First-principles data

crystal; symmetry; method; bulk modulus [GPa]; lab value
chalcopyrite silver gallium telluride; -; r²SCAN+rVV10; 49; bulk modulus = 41.2 GPa (by x-ray diffraction under pressure, on a powder)
Na7Al3O8; P-1, No. 2; r²SCAN+rVV10; 69; -
HfMn; Pm-3m, No. 221; DFT-r2SCAN; 67; -
SrAu3Si; P4/nmm, No. 129; DFT-r2SCAN; 88; -
AcVO4; P21/c, No. 14; r²SCAN+U; 98; -
Sr2(CN2)Cl2; C2/m, No. 12; DFT-r2SCAN; 46; -
SrVO3; P4/mbm; r²SCAN+U; 178; -
double perovskite Ba2ScSbO6; -; r²SCAN+rVV10; 159; -
Sr2MgP2; Cmc21, No. 36; r²SCAN+rVV10; 49; -
Sc4In2O9; P-3c1, No. 165; DFT-r2SCAN; 185; -
Y3PbC; Pm-3m, No. 221; DFT-r2SCAN; 83; -
Fe17Ni12; I-43m, No. 217; DFT-r2SCAN; 187; -
zircon gadolinium vanadate; -; DFT-r2SCAN; 134; bulk modulus = 114.6 GPa (powder, ultrasonic measurements)
Fe3NiN; Pm-3m; DFT-r2SCAN; 205; -
Fe7Ni2; P-3m1, No. 164; DFT-r2SCAN; 186; -
La3Mg4Rh4; Immm, No. 71; DFT-r2SCAN; 75; -